Calculated properties

Formula  Symmetry  Case  Functional  Remark  Volume [Å3/atom]  lab value
CuGaPCl  R3m, #160  -  PET-MAD-S 1.6 (machine-learned potential)  -  20.2  -
ordered HgSe0.5Te0.5  R3m, #160  -  DFT-PBEsol  -  31.8  -
thiospinel ZnCo2S4  -  +2% uniaxial strain parallel to [001]  DFT-PBEsol  -  15.4  -
GeO2  P42/nmc, #137  -  PBE+D3  -  11.9  GeO2 (P42/mnm): volume = 9.20 Å³/atom (diffraction)
ordered In0.25Ga0.75N  Cm, #8  (100) plane strained biaxially by -1%  CHGNet 0.3.0 (machine-learned potential)  -  12.6  -
VAl2  I4/mmm, #139  -  SevenNet-0 (machine-learned potential)  not the ground state; doubtful: it relaxed to a cell whose proportions differ from the given one's by over 8%  14.7  -
HfVO4  Pc, #7  at a pressure of 7.5 GPa  MACE-MPA-0 (machine-learned potential)  -  10.6  -
Ga2Al3P2As3  R3m, #160  +1% uniaxial strain parallel to [1-100]  MACE-MPA-0+D3(BJ) (machine-learned potential)  -  21.8  -
InGa2N2As  P3m1  -2% biaxial strain in the (11-20) plane  PET-MAD-S 1.6 (machine-learned potential)  -  15.9  -
Cs4CrPtF12  R-3m, #166  -  PET-OMat-S (machine-learned potential)  -  21.7  -
Ba2SnTiO6  P4/mmm, #123  at a pressure of 8 GPa  PET-OMat-S (machine-learned potential)  -  13.2  -
Zr2Ag  I4/mmm  -  DFT-PBEsol  -  20.6  volume = 21.08 Å³/atom (diffraction)
body-centered cubic Ti  -  -  WC  -  16.6  volume = 17.68 Å³/atom (298 K, diffraction)
rock-salt YAs  -  -  DFT-r2SCAN  -  24.7  volume = 24.21 Å³/atom (diffraction)
rhombohedral ScF3  R-3c, #167  -  revPBE  -  17.1  ScF3 (Pm-3m): volume = 16.15 Å³/atom (300 K, diffraction)
Ag2S  P63/mmc, #194  -  DFT-PBEsol  -  16.9  Ag2S (P21/c): volume = 18.95 Å³/atom (diffraction)